Calculations on a (10-10) slab of hcp Pd (space group #194) (14.1 Å thick) with r2SCAN yield an E_vac − EF of 5.19 eV. When Pd (fcc (A1), Fm-3m) is measured, the work function is 4.99 eV.

Calculations on a (001) slab of rock-salt TiN (4.2 Å thick) with PBE yield an E_vac − EF of 2.64 eV. As measured, TiN (Fm-3m) has a work function of 4.6 eV.

Calculations on a two-dimensional (2D) nanosheet of 2H-TaS2 (1-layer slab) with PBE+D3(BJ) yield an E_vac − EF of 5.90 eV. Measurements on TaS2 (P63/mmc) find a work function of 5.6 eV.

With LDA, we obtain for a two-dimensional (2D) nanosheet of graphite (C) (space group #194) (4-layer stack) (remark: doubtful) an E_vac − EF of 4.53 eV. In experiments on C (graphene, P63/mmc), the work function is 4.6 eV (monolayer).

With PBE, we obtain for the (10-10) surface of IrTe2 (space group P-3m1) (3.4 Å film) an E_vac − EF of 5.13 eV. When IrTe2 (P-3m1) is measured, the work function is 5.3 eV (single crystal, (001) face, 298 K, photoemission secondary-electron edge).

Calculations on the (100) surface of LaPd2Ge2 (space group I4/mmm) (4.3 Å film) with PBEsol yield an E_vac − EF of 4.08 eV.

With LDA, we obtain for a (11-20) slab of TiS (space group #187) (11.2 Å thick) an E_vac − EF of 3.85 eV.

Calculations on a (11-20) slab of theta-TaN (space group #187) (10.3 Å thick) with PBE yield an E_vac − EF of 4.43 eV. In the lab, TaN (phase not stated) shows a work function of 4.3 eV (film, approximate, gate metal).

Calculations on a (110) slab of alpha-Ta (4.6 Å thick) with LDA yield an E_vac − EF of 4.86 eV. When it is measured, the work function is 4.8 eV (bcc, single crystal, (110) face, thermionic emission).

Calculations on a (0001) slab of Ni3S2 (space group #155) (7.1 Å thick) with PBE yield an E_vac − EF of 5.29 eV.

Calculations on a two-dimensional (2D) nanosheet of GeIn2Te4 with WC yield an E_vac − EF of 5.15 eV.

Calculations on the (111) surface of Sr2CoH6 (space group Fm-3m) (4.3 Å film) with PBE yield an E_vac − EF of 1.34 eV.

Calculations on a (100) slab of Nb4Ta2C3 (space group #12) (8.1 Å thick) with PBE yield an E_vac − EF of 3.68 eV.

Calculations on a (010) slab of HfTiVN3 (space group #44) (6.5 Å thick) with PBE yield an E_vac − EF of 2.81 eV.

With PBE, we obtain for a (100) slab of RhCuAl4 (space group #97) (6.0 Å thick) an E_vac − EF of 4.29 eV.

With PBEsol, we obtain for the (010) surface of WMo (space group Cmmm) (4.5 Å film) an E_vac − EF of 4.56 eV.

With HSE06, we obtain for a (0001) slab of C40 CrSi2 (4.2 Å thick) (remark: doubtful) an E_vac − EF of 4.67 eV. Experimentally, CrSi2 (P6222) has a work function of 3.7 eV.

Calculations on a (100) slab of ordered CoGe0.4Si0.6 (space group #12) (17.9 Å thick) with r2SCAN (remark: doubtful) yield an E_vac − EF of 4.72 eV.

Calculations on a (100) slab of AgInCuSn (space group #31) (4.1 Å thick) with r2SCAN+rVV10 yield an E_vac − EF of 4.33 eV.

Calculations on a (10-10) slab of MgIn5 (space group #189) (10.1 Å thick) with r2SCAN yield an E_vac − EF of 4.09 eV.

Calculations on a sheet of SbVSe4 (space group P2/m) (2 layers) with PBE yield an E_vac − EF of 5.27 eV.

With LDA, we obtain for a (11-20) slab of TiP (space group #194) (6.9 Å thick) an E_vac − EF of 4.62 eV.

With PBE, we obtain for a (100) slab of ordered NbAs0.5P0.5 (space group #44) (5.0 Å thick) an E_vac − EF of 4.54 eV.

With PBEsol, we obtain for a (10-10) slab of W2AlN (space group #194) (7.4 Å thick) an E_vac − EF of 3.87 eV.